Computed values

## tetragonal Mg2ScPd3 in P4/mmm, +3% uniaxial strain along [110]
sX-LDA results
theoretical electronic band gap: 0.00 eV

## trigonal Y2Se3 in P-3m1
LDA results
lowest zone-center optical phonon frequency (negative if imaginary): 79.25 cm-1

## rock-salt InSe in Fm-3m, +3% uniaxial strain along [001], other dimensions held
PET-OMAD-S (machine-learned potential) results
remark: without LO-TO splitting
highest Γ-point phonon frequency: 103 cm-1
experiment: unstrained InSe (gamma (layered), R3m): highest zone-centre phonon = 227 cm⁻¹ (Raman)

## rhombohedral ordered Sn0.2Ge0.8S0.2Se0.8 in R3m, -1% uniaxial strain along [0001]
r2SCAN results
lowest zone-center optical phonon frequency (negative if imaginary): 36.26 cm-1

## rhombohedral ordered InSe0.75S0.25 in R3m, +0.5% uniaxial strain along [11-20]
MACE-MPA-0+D3(BJ) (machine-learned potential) results
strain energy: 0.126 meV/atom
uniaxial stress σ (positive in tension): 0.277 GPa

## IrSnSe4 in C2/m, +1.6% biaxial strain in the (100) plane
vdW-DF-cx results
mean atomic volume: 23.8 A^3/atom

## Zr2GaP in Cmcm
BEEF-vdW results
E_form: -0.99 eV atom⁻¹

## hexagonal NdHI2 in P63/mmc, +2.25% shear strain between [11-20] and [0001]
r2SCAN+SOC results
remark: doubtful: the cells may be in different spin or electronic states, so their differences needn't come from the stated change
theoretical electronic band gap: 0.87 eV

## HfFe2Sn in Fm-3m
HSE06 results
mean atomic volume: 14.5 A^3/atom

## cubic ZrPt3B in Pm-3m
GAM results
theoretical electronic band gap: 0.00 eV

## orthorhombic MoRh2Cu in Pmmm
PET-OMat-S (machine-learned potential) results
E_form: -0.12 eV atom⁻¹

## tetragonal TiGeO4 in I-4m2
HSE06 results
theoretical electronic band gap: 4.02 eV